First-principles data

We ran PBEsol on AgInSnSe$_4$ (I$\bar{4}$) and found that its lowest optical phonon at the zone centre (negative if imaginary) is 45.82 cm⁻¹, its mean lattice thermal conductivity at 300 K is 2.010 W/(m K), its lattice thermal conductivity across the c axis at 300 K is 1.954 W/(m K), its lattice thermal conductivity along the c axis at 300 K is 2.123 W/(m K) and its mean lattice thermal conductivity at 300 K with a single isotope of each element is 2.027 W/(m K). In the lab, AgInSnSe4 (alloy, I-42d) shows a thermal conductivity of 0.47 W/(m K) (295 K). We ran r2SCAN on Cd$_2$MnI$_5$Cl (Cm) (-1.5% uniaxial strain along [100]) and found that its largest spin moment on one atom is 4.516 μB. We ran MGGAC on Na$_2$ThAu$_2$Se$_4$ (C2/m) and found that its mean electron effective mass is 0.34 electron masses. When Ba$_2$SSe (R3m) is calculated with WC, the calculated band gap is 2.18 eV. When Ir$_3$Ga$_2$Al (P4/mmm) (+1.5% biaxial strain in the (001) plane) is calculated with r2SCAN, the volume is 13.9 Å³ per atom. When V$_2$MoAu (P4/mmm) (on the lattice of Ti2MoAu) is calculated with HSE06 (remark: without LO-TO splitting), the highest zone-center phonon frequency is 265 cm⁻¹. We ran r2SCAN on Sr$_2$PtTeO$_6$ (C2/m) and found that its volume is 13.9 Å³ per atom. We ran r2SCAN on In$_2$Ga$_5$As$_7$ (R3m) and found that its hole mass (harmonic mean over directions) is 0.085 m_e.